C3Si2Zr [Imm2] by HSE06 (remark: without LO-TO splitting) => top optical phonon 812 cm-1
Hg4SeTe3 [P3m1] by PBEsol (remark: without LO-TO splitting) => top optical phonon 159 cm-1
ZrV4Hf [F-43m], on the lattice of ZrV4W by r2SCAN (remark: without LO-TO splitting) => top optical phonon 284 cm-1
HgKPSr [F-43m] by r2SCAN (remark: without LO-TO splitting) => top optical phonon 160 cm-1
TiSHI [R3m] by LDA (remark: without LO-TO splitting) => top optical phonon 1032 cm-1
GaLi2Mg [Fm-3m] by vdW-DF-cx (remark: without LO-TO splitting) => top optical phonon 356 cm-1
B2FeMn [Amm2] by r2SCAN (remark: without LO-TO splitting) => top optical phonon 792 cm-1
HgPbSe2 [P3m1] by r2SCAN (remark: without LO-TO splitting) => top optical phonon 171 cm-1
fluorite-type PtAl2 [Fm-3m], -1.2% uniaxial strain along [111] by SevenNet-l3i5 (machine-learned potential) (remark: without LO-TO splitting) => top optical phonon 238 cm-1
Sr4Te3 [R-3m], uniaxial [11-20] strain of +2%, laterally clamped by r2SCAN (remark: without LO-TO splitting) => top optical phonon 147 cm-1
beryllium acetylide (BeC2) [P42/mnm] by r²SCAN+rVV10 (remark: without LO-TO splitting) => top optical phonon 1985 cm-1
CuGe2MnSc [I-4m2], in the YCuMnGe2 lattice by r2SCAN (remark: without LO-TO splitting) => top optical phonon 257 cm-1
LaMgNi2 [R-3m] by SevenNet-l3i5 (machine-learned potential) (remark: without LO-TO splitting) => top optical phonon 311 cm-1
CN4Si2 [Aea2] by r²SCAN+D3(BJ)-ATM (remark: without LO-TO splitting) => top optical phonon 2340 cm-1
CuRhYZn [F-43m] by SevenNet-0 (machine-learned potential) (remark: without LO-TO splitting) => top optical phonon 173 cm-1
CoMn5 [P-62m] by MEAM (force field) (remark: without LO-TO splitting) => top optical phonon 240 cm-1
CdZn2Se3 [Imm2], at 2 GPa by PBEsol (remark: without LO-TO splitting) => top optical phonon 232 cm-1
Br6CaIn2Pb [R3], -3% [0001] uniaxial strain by PBEsol (remark: without LO-TO splitting) => top optical phonon 182 cm-1
monoclinic nitrogen dioxide, at 2 GPa by HSE06+D3 (remark: without LO-TO splitting) => top optical phonon 1941 cm-1; vs lab value: NO2 (Im-3) at ambient pressure: highest zone-centre phonon 1724 cm⁻¹ (Raman)
Co2HfSi2 [I4/mmm], +0.75% biaxial strain in the (100) plane by HSE06 (remark: without LO-TO splitting) => top optical phonon 519 cm-1
InGa2N2As [P3m1], +3.6% biaxial strain in the (10-10) plane by PBEsol (remark: without LO-TO splitting) => top optical phonon 587 cm-1
AgGaMn2Te4 [I-42m] by SevenNet-l3i5 (machine-learned potential) (remark: without LO-TO splitting) => top optical phonon 191 cm-1
Al5P3BiSb [R3m] by r2SCAN (remark: without LO-TO splitting) => top optical phonon 443 cm-1
CaTeF6 [C2/m] by PBEsol (remark: without LO-TO splitting) => top optical phonon 565 cm-1
KLuO2 [P63/mmc] by LDA (remark: without LO-TO splitting) => top optical phonon 516 cm-1
Cl6CsSnTl [P312] by PET-MAD-S 1.6+D3(BJ) (machine-learned potential) (remark: without LO-TO splitting) => top optical phonon 243 cm-1
F6MnV [R-3] by PBEsol (remark: without LO-TO splitting) => top optical phonon 514 cm-1
MgPt2SrTi [I-4m2] by HSE06 (remark: without LO-TO splitting) => top optical phonon 314 cm-1
Ag2CdPbS2Se2 [Fmm2] by SevenNet-l3i5 (machine-learned potential) (remark: without LO-TO splitting) => top optical phonon 246 cm-1
InIr2Y2 [Immm], ε_biax = +3% in the (100) plane, all other strains zero by PET-OMAD-S (machine-learned potential) (remark: without LO-TO splitting) => top optical phonon 168 cm-1
Ru2Al3 [I4/mmm], -1.5% biaxial strain in the (110) plane by PET-MAD-S 1.6 (machine-learned potential) (remark: without LO-TO splitting) => top optical phonon 430 cm-1
Ca6S5Se [C2/m], uniaxial [100] strain of -3%, laterally clamped by r2SCAN (remark: without LO-TO splitting) => top optical phonon 287 cm-1